{"compound": "tetragonal ordered In₀.₅Al₀.₅Sb₀.₂₅As₀.₇₅", "space_group": "P4̄m2", "method": "BEEF-vdW", "elastic modulus C44 [GPa]": 32.84, "ν_VRH": 0.274, "calculated Vickers hardness (empirical relation) [GPa]": 4.027, "polycrystalline longitudinal sound velocity [km s⁻¹]": 4.305, "polycrystalline transverse sound velocity [km s⁻¹]": 2.400, "θD from elastic constants [K]": 261.2}
{"compound": "tetragonal CsNaCdSnS₄", "space_group": "I4̄", "method": "PET-OMAD-S (machine-learned potential)", "elastic modulus C44 [GPa]": 10.91, "ν_VRH": 0.320, "polycrystalline longitudinal sound velocity [km s⁻¹]": 3.297, "polycrystalline transverse sound velocity [km s⁻¹]": 1.698, "θD from elastic constants [K]": 186.0}
{"compound": "Sn3Ge3Si2", "space_group": "R3m", "method": "PET-OMAD-S (machine-learned potential)", "elastic modulus C44 [GPa]": 14.67, "ν_VRH": 0.333, "calculated Vickers hardness (empirical relation) [GPa]": 3.116, "polycrystalline longitudinal sound velocity [km s⁻¹]": 4.051, "polycrystalline transverse sound velocity [km s⁻¹]": 2.029, "θD from elastic constants [K]": 228.4}
{"compound": "tetragonal SrAgGe₃", "space_group": "I4mm", "method": "SevenNet-0 (machine-learned potential)", "elastic modulus C44 [GPa]": 7.70, "ν_VRH": 0.431, "polycrystalline longitudinal sound velocity [km s⁻¹]": 3.332, "polycrystalline transverse sound velocity [km s⁻¹]": 1.159, "θD from elastic constants [K]": 138.1}
{"compound": "trigonal PbRuTeO₆", "space_group": "P312", "method": "SOGGA", "elastic modulus C44 [GPa]": 42.03, "largest local magnetic moment (spin contribution) [Bohr magnetons]": 1.385, "ν_VRH": 0.309, "polycrystalline longitudinal sound velocity [km s⁻¹]": 4.799, "polycrystalline transverse sound velocity [km s⁻¹]": 2.523, "θD from elastic constants [K]": 348.1}
{"compound": "tetragonal Ca₃Ru₂Au", "space_group": "P4/mmm", "method": "MACE-MPA-0 (machine-learned potential)", "elastic modulus C44 [GPa]": 24.32, "ν_VRH": 0.353}
{"compound": "hexagonal TaNi₆Si₄", "space_group": "P6̄m2", "method": "PET-OMat-S (machine-learned potential)", "elastic modulus C44 [GPa]": 97.51, "ν_VRH": 0.331, "polycrystalline longitudinal sound velocity [km s⁻¹]": 6.005, "polycrystalline transverse sound velocity [km s⁻¹]": 3.021, "θD from elastic constants [K]": 440.7}
{"compound": "rhombohedral V₂CuC", "space_group": "R3m", "method": "PET-OMAD-S (machine-learned potential)", "elastic modulus C44 [GPa]": 65.46, "ν_VRH": 0.309, "polycrystalline longitudinal sound velocity [km s⁻¹]": 6.499, "polycrystalline transverse sound velocity [km s⁻¹]": 3.417, "θD from elastic constants [K]": 510.4}
{"compound": "LiBiH6", "space_group": "P312", "method": "HSE06", "elastic modulus C44 [GPa]": 13.10, "ν_VRH": 0.224, "polycrystalline longitudinal sound velocity [km s⁻¹]": 2.776, "polycrystalline transverse sound velocity [km s⁻¹]": 1.655, "θD from elastic constants [K]": 247.0}
{"compound": "tetragonal ZnLa₂N₂", "space_group": "I4/mmm", "method": "PET-MAD-S 1.6 (machine-learned potential)", "elastic modulus C44 [GPa]": 88.04, "ν_VRH": 0.222, "polycrystalline longitudinal sound velocity [km s⁻¹]": 5.440, "polycrystalline transverse sound velocity [km s⁻¹]": 3.252, "θD from elastic constants [K]": 411.0}
{"compound": "TaSiC2", "space_group": "P63mc", "method": "SevenNet-l3i5 (machine-learned potential)", "elastic modulus C44 [GPa]": 43.55, "ν_VRH": 0.337, "polycrystalline longitudinal sound velocity [km s⁻¹]": 5.919, "polycrystalline transverse sound velocity [km s⁻¹]": 2.938, "θD from elastic constants [K]": 423.5}
{"compound": "hexagonal LaLuO₃ (lanthanum lutetium oxide)", "space_group": "P6₃/mmc", "method": "SevenNet-0+D3(BJ) (machine-learned potential)", "elastic modulus C44 [GPa]": 61.45, "ν_VRH": 0.324, "polycrystalline longitudinal sound velocity [km s⁻¹]": 5.340, "polycrystalline transverse sound velocity [km s⁻¹]": 2.728, "θD from elastic constants [K]": 361.1}
{"compound": "tetragonal TiNiGe", "space_group": "P4/nmm", "method": "PET-OMat-S (machine-learned potential)", "elastic modulus C44 [GPa]": 65.14, "ν_VRH": 0.298, "polycrystalline longitudinal sound velocity [km s⁻¹]": 5.814, "polycrystalline transverse sound velocity [km s⁻¹]": 3.119, "θD from elastic constants [K]": 428.3}
{"compound": "cubic NbAgCo₄", "space_group": "F4̄3m", "method": "optPBE-vdW", "elastic modulus C44 [GPa]": 85.70, "largest local magnetic moment (spin contribution) [Bohr magnetons]": 0.967, "ν_VRH": 0.310, "polycrystalline longitudinal sound velocity [km s⁻¹]": 5.475, "polycrystalline transverse sound velocity [km s⁻¹]": 2.873, "θD from elastic constants [K]": 409.0}
{"compound": "rhombohedral ordered GeS₀.₃₇₅Se₀.₅Te₀.₁₂₅", "space_group": "R3m", "method": "PET-MAD-S 1.6 (machine-learned potential)", "elastic modulus C44 [GPa]": 34.44, "ν_VRH": 0.218, "polycrystalline longitudinal sound velocity [km s⁻¹]": 3.454, "polycrystalline transverse sound velocity [km s⁻¹]": 2.074, "θD from elastic constants [K]": 239.3}
{"compound": "tetragonal TaNb₂Sb₃", "space_group": "I4₁md", "method": "MACE-MPA-0 (machine-learned potential)", "elastic modulus C44 [GPa]": 79.47, "ν_VRH": 0.299, "polycrystalline longitudinal sound velocity [km s⁻¹]": 5.053, "polycrystalline transverse sound velocity [km s⁻¹]": 2.705, "θD from elastic constants [K]": 323.3}
{"compound": "trigonal Ta₂W₂MoN₅", "space_group": "P3m1", "method": "PET-OMat-S (machine-learned potential)", "elastic modulus C44 [GPa]": 124.9, "ν_VRH": 0.300, "polycrystalline longitudinal sound velocity [km s⁻¹]": 6.294, "polycrystalline transverse sound velocity [km s⁻¹]": 3.367, "θD from elastic constants [K]": 509.8}
{"compound": "LaScCS", "space_group": "R3m", "method": "PET-OMat-S (machine-learned potential)", "elastic modulus C44 [GPa]": 60.47, "ν_VRH": 0.315, "polycrystalline longitudinal sound velocity [km s⁻¹]": 5.535, "polycrystalline transverse sound velocity [km s⁻¹]": 2.879, "θD from elastic constants [K]": 358.1}
{"compound": "tetragonal ScAuO", "space_group": "P4/nmm", "method": "SevenNet-l3i5+D3(BJ) (machine-learned potential)", "remark": "doubtful: it relaxed to a cell whose proportions differ from the given one's by over 8%", "elastic modulus C44 [GPa]": 8.14, "ν_VRH": 0.392, "polycrystalline longitudinal sound velocity [km s⁻¹]": 3.743, "polycrystalline transverse sound velocity [km s⁻¹]": 1.576, "θD from elastic constants [K]": 213.9}
{"compound": "tetragonal Ba₃MgAg₂", "space_group": "P4/mmm", "method": "PET-MAD-S 1.6 (machine-learned potential)", "elastic modulus C44 [GPa]": 16.25, "ν_VRH": 0.293, "polycrystalline longitudinal sound velocity [km s⁻¹]": 2.826, "polycrystalline transverse sound velocity [km s⁻¹]": 1.530, "θD from elastic constants [K]": 154.4}
{"compound": "Ga2Al2BAs5", "space_group": "R3m", "method": "PET-OMat-S+D3(BJ) (machine-learned potential)", "elastic modulus C44 [GPa]": 37.79, "ν_VRH": 0.266, "calculated Vickers hardness (empirical relation) [GPa]": 6.527, "polycrystalline longitudinal sound velocity [km s⁻¹]": 5.439, "polycrystalline transverse sound velocity [km s⁻¹]": 3.073, "θD from elastic constants [K]": 368.8}
{"compound": "cubic Fe (iron)", "space_group": "Fm3̄m", "system": "external pressure of 7.5 GPa", "method": "PBEsol", "remark": "doubtful", "elastic modulus C44 [GPa]": 297.4, "ν_VRH": 0.254, "polycrystalline longitudinal sound velocity [km s⁻¹]": 8.113, "polycrystalline transverse sound velocity [km s⁻¹]": 4.660, "θD from elastic constants [K]": 723.8, "experimental value": "Fe (Im-3m) at ambient pressure: longitudinal speed of sound = 5.85 km/s (293 K, isotropic solid), transverse speed of sound = 3230 m/s (from measured elastic properties); Fe (phase not stated) at ambient pressure: Debye temperature = 470 K (low temperature limit); Fe (α, bcc, Im-3m) at ambient pressure: Poisson's ratio = 0.29"}
{"compound": "tetragonal Cu₂TlAlS₄", "space_group": "I4̄2m", "method": "PET-OMat-S (machine-learned potential)", "elastic modulus C44 [GPa]": 38.10, "ν_VRH": 0.318, "polycrystalline longitudinal sound velocity [km s⁻¹]": 4.564, "polycrystalline transverse sound velocity [km s⁻¹]": 2.360, "θD from elastic constants [K]": 286.6}
{"compound": "tetragonal Mg₄Ag₃Ga", "space_group": "P4/mmm", "method": "SevenNet-l3i5 (machine-learned potential)", "elastic modulus C44 [GPa]": 20.87, "ν_VRH": 0.403}
{"compound": "tetragonal Ca₃AgSn₂", "space_group": "P4/mmm", "method": "SevenNet-l3i5 (machine-learned potential)", "elastic modulus C44 [GPa]": 15.08, "ν_VRH": 0.369, "polycrystalline longitudinal sound velocity [km s⁻¹]": 3.304, "polycrystalline transverse sound velocity [km s⁻¹]": 1.503, "θD from elastic constants [K]": 166.7}
{"compound": "chalcopyrite CuGaTe2", "space_group": "I-42d", "method": "PET-OMAD-S (machine-learned potential)", "elastic modulus C44 [GPa]": 30.80, "ν_VRH": 0.315, "polycrystalline longitudinal sound velocity [km s⁻¹]": 3.724, "polycrystalline transverse sound velocity [km s⁻¹]": 1.935, "θD from elastic constants [K]": 215.1, "experimental value": "longitudinal speed of sound = 3.98 km/s (roughly, by ultrasonic pulses), transverse speed of sound = 2.12 km/s (by ultrasonic pulses), Debye temperature = 182 K (chalcopyrite)"}
{"compound": "tetragonal Nb₂MoRu₄Rh", "space_group": "P4/mmm", "method": "MACE-MPA-0 (machine-learned potential)", "elastic modulus C44 [GPa]": 85.99, "ν_VRH": 0.359, "polycrystalline longitudinal sound velocity [km s⁻¹]": 5.640, "polycrystalline transverse sound velocity [km s⁻¹]": 2.647, "θD from elastic constants [K]": 356.9}
{"compound": "hexagonal Co₂Ir", "space_group": "P6̄m2", "method": "r2SCAN", "remark": "not the ground state; doubtful", "elastic modulus C44 [GPa]": 102.9, "ν_VRH": 0.317, "polycrystalline longitudinal sound velocity [km s⁻¹]": 5.415, "polycrystalline transverse sound velocity [km s⁻¹]": 2.801, "θD from elastic constants [K]": 404.7}
{"compound": "BeAg2SnTe4", "space_group": "I-42m", "method": "PET-OMat-S (machine-learned potential)", "elastic modulus C44 [GPa]": 20.99, "ν_VRH": 0.331, "polycrystalline longitudinal sound velocity [km s⁻¹]": 3.296, "polycrystalline transverse sound velocity [km s⁻¹]": 1.656, "θD from elastic constants [K]": 176.0}
{"compound": "tetragonal CaPtMnSi₂", "space_group": "I4̄m2", "method": "MACE-MPA-0 (machine-learned potential)", "elastic modulus C44 [GPa]": 63.10, "ν_VRH": 0.256, "polycrystalline longitudinal sound velocity [km s⁻¹]": 5.155, "polycrystalline transverse sound velocity [km s⁻¹]": 2.951, "θD from elastic constants [K]": 379.5}
{"compound": "tetragonal Mo₂RhCu", "space_group": "P4/mmm", "method": "PET-OMAD-S (machine-learned potential)", "elastic modulus C44 [GPa]": 131.5, "ν_VRH": 0.343, "polycrystalline longitudinal sound velocity [km s⁻¹]": 5.703, "polycrystalline transverse sound velocity [km s⁻¹]": 2.788, "θD from elastic constants [K]": 388.6}
{"compound": "tetragonal Hf₄PdGa", "space_group": "I422", "method": "PET-MAD-S 1.6 (machine-learned potential)", "elastic modulus C44 [GPa]": 64.12, "ν_VRH": 0.338, "polycrystalline longitudinal sound velocity [km s⁻¹]": 3.781, "polycrystalline transverse sound velocity [km s⁻¹]": 1.870, "θD from elastic constants [K]": 231.4}